DFT results

HSE06 predicts that AgPd2Zn in Fm-3m (started as I4/mmm) has a bulk modulus B$_0$ of 134 GPa.

PBEsol predicts that Sc$_7$BiO$_4$S$_8$ in I4mm, no. 107 has a volume of 17 Å³ per atom.

r²SCAN-L gives intermetallic MgPd$_5$Al$_4$ in P4/mmm, no. 123 a DOS near E$_F$ (about ±0.2 eV) of 0.340 states/eV per atom.

HSE12s+SOC gives intermetallic Ba$_5$Sr$_3$Ca$_2$Zn$_2$ in I4mm, no. 107 (I4mm order with 53% unlike pairs) a theoretical energy gap of 0.0 eV.

As measured, KNbO3 (P4mm) has a volume of 12.98 Å³/atom (diffraction). WC gives cubic perovskite potassium metaniobate a volume of 13 Å³ per atom.

WC predicts that Lu2Ni3MnGe4 in P-4m2 has a DOS near E$_F$ (about ±0.2 eV) of 0.558 states/eV per atom, a spin polarisation of the electronic states near the Fermi level of 9.98 % and a largest on-site spin moment of 2.381 Bohr magnetons.

GW (G₀W₀@LDA) predicts that calcium dicarbide in I4/mmm, no. 139 has a theoretical energy gap of 3.1 eV.

PET-OMAD-S (machine-learned potential) gives the cesium tantalum selenide Cs$_3$TaSe$_4$ in I-42m, no. 121 (remark: without LO-TO splitting) an ω$_{max}$(Γ) of 273 cm⁻¹.

When MgS (Fm-3m) is measured, the formation enthalpy is -347 kJ/mol (298 K). LDA predicts that NiAs-type magnesium monosulfide has an enthalpy of formation of -1.6 eV atom⁻¹.

PBEsol gives La2NiCuGe2 in P-6m2 (-1% biaxial strain in the (0001) plane) a cell length a of 4.119 Å, a lattice parameter c of 8.470 Å, a D$_{calc}$ of 7.275 g/cm³, a mean NN distance of 2.631 Å, a minimum first-shell coordination distance d$_{min}$ of Ge of 2.378 Å and a distance from Ge to its farthest first-shell neighbor of 2.378 Å.

As measured, Ga2O3 (alpha (corundum, rhombohedral), R-3c) has an electron mass of 0.297 m_e (film, in the basal plane, infrared ellipsometry). PBEsol gives α-gallium sesquioxide (+2.4% biaxial strain in the (10-10) plane) a m$_e$* of 0.21 m₀.

r²SCAN-L gives inverse perovskite Sc$_3$InN (+2.4% biaxial strain in the (111) plane) a DOS near E$_F$ (about ±0.2 eV) of 0.532 states/eV per atom, an E$_{strain}$ of 14.57 meV per atom and a mean in-plane stress (negative in compression) of 5.663 GPa.

BEEF-vdW predicts that intermetallic Cr$_8$Al in I4/mmm, no. 139 (+0.5% uniaxial strain along [001]) has a DOS near E$_F$ (about ±0.2 eV) of 0.749 states/eV per atom.

PET-OMat-S (machine-learned potential) predicts that LaPtGa5 in P4/mmm has an elastic constant C$_{44}$ of 47.26 GPa, a Poisson's ratio ν$_H$ in the Hill approximation of 0.245, a longitudinal wave velocity of the polycrystalline aggregate of 4.082 km/s, a transverse elastic wave velocity in the polycrystal of 2.373 km/s and a Debye temperature derived from elastic moduli of 287.3 K.

r2SCAN gives Tl$_2$MnSiSe$_4$ in I-42m, no. 121 a volume of 27 Å³ per atom.

r2SCAN gives gamma-pentaniobium trisilicide a R at 589 nm of 56.96 %, an optical constant n at 589 nm of 3.679, an imaginary part of the refractive index at 589 nm of 3.507, an optical constant n at 193 nm of 2.053 and an imaginary part of the refractive index at 193 nm of 2.194.

Measurements on Zr2Si (CuAl2 type, I4/mcm) find a formation enthalpy of -50 kcal/mol (298 K). LDA predicts that dizirconium silicide in P4/nmm, no. 129 (remark: doubtful: it includes the strain energy of another functional's geometry) has an enthalpy of formation of -0.7 eV atom⁻¹.

PBEsol+DMFT predicts that intermetallic Ta$_4$TiFe in C2/m, no. 12 has a maximum PM-phase persistent d-shell moment of 0.269 Bohr magnetons, a largest instantaneous d-shell magnetic moment of 1.783 Bohr magnetons and a quasiparticle mass enhancement factor m*/m$_b$ of 1.141.

PBEsol gives the beryllium cobalt silicide BeCo$_2$Si in P4/mmm, no. 123 a softest optical mode frequency at q = 0 (negative if unstable) of 198.2 cm⁻¹.

M06-SX predicts that the copper mercury aluminum telluride CuHgAlTe$_3$ in Cm, no. 8 has a theoretical energy gap of 1.3 eV.

HISS gives C34H44 in P-1 a theoretical energy gap of 2.3 eV.

In experiments on MnSiN2 (Pna21), the volume is 10.89 Å³/atom (diffraction). PBEsol predicts that manganese silicon nitride in R-3m, no. 166 (remark: not the ground state) has a volume of 10 Å³ per atom.

BEEF-vdW predicts that intermetallic In$_2$ScPd$_3$ in P4/mmm, no. 123 has a bulk modulus B$_0$ of 100 GPa.

optB88-vdW gives SrCu$_2$SiTe$_4$ in I222, no. 23 (remark: doubtful: it includes the strain energy of another functional's geometry) an enthalpy of formation of -0.4 eV atom⁻¹.